rhombohedral Na$_{2}$TaBiO$_{6}$ in R3 by r²SCAN -> static permittivity 50.9
cubic La$_{3}$Sn in Pm$\bar{3}$m by PET-MAD-S 1.6 (machine-learned potential) -> volume 32.3 Å³/atom; vs measured: volume = 33.65 Å³/atom (diffraction)
orthorhombic In$_{5}$As$_{2}$Sb$_{3}$ in Imm2, ε$_{biax}$ = -4.5% in the (001) plane by HISS -> calculated smallest direct gap 0.449 eV, energy relative to the unstrained cell 34.69 meV/atom, mean in-plane stress, positive in tension -4.105 GPa; vs measured: unstrained InAs0.4Sb0.6 (alloy, F-43m): optical gap = 0.1 eV (298 K, approximate composition of gap minimum; may be raised by Moss-Burstein shift, optical absorption)
BaGaN in P4/nmm by GGA-PBEsol -> energy of formation -0.53 eV/atom
hexagonal SnFe$_{3}$Ge$_{2}$ in P6/mmm by HSE -> net moment 1.33 μB/atom
orthorhombic CoPdSi$_{2}$ in Pmc2$_{1}$, using the IrPdSi$_{2}$ cell parameters by r²SCAN -> mean distance to the nearest neighbour 2.345 Å, mean distance from the Co site to its 10 nearest neighbours 2.588 Å
tetragonal CdBe$_{4}$SSe$_{4}$ in I$\bar{4}$m2 by PET-OMat-S (machine-learned potential) -> volume 18.8 Å³/atom
monoclinic LiSeSbS in Pm by r²SCAN -> lowest optical phonon at the zone centre (negative if imaginary) 80.10 cm⁻¹
rhombohedral AgAl$_{4}$ in R$\bar{3}$m, -1% strain applied along the [11$\bar{2}$0] axis by HSEsol -> density of states within about 0.2 eV of the Fermi level 0.251 states/eV per atom, energy relative to the unstrained cell 0.962 meV/atom, uniaxial stress, positive in tension -1.591 GPa
tetragonal PbSi$_{6}$C in P$\bar{4}$2m by GGA-PBEsol -> density of states within about 0.2 eV of the Fermi level 0.185 states/eV per atom
wolframite-type nickel molybdate, ε$_{biax}$ = -2% in the (010) plane by MACE-MPA-0 (machine-learned potential) (remark: not the ground state; without LO-TO splitting) -> top optical phonon 823 cm-1; vs measured: unstrained NiMoO4 (P2/c): highest zone-centre phonon = 852 cm⁻¹ (polycrystal, 295 K, Raman spectroscopy)
tetragonal ZrAlGa$_{2}$ in P4/mmm, using the ZrZnGa$_{2}$ cell parameters by HSE -> density of states within about 0.2 eV of the Fermi level 0.413 states/eV per atom, mean Fermi velocity 7.796 10⁵ m/s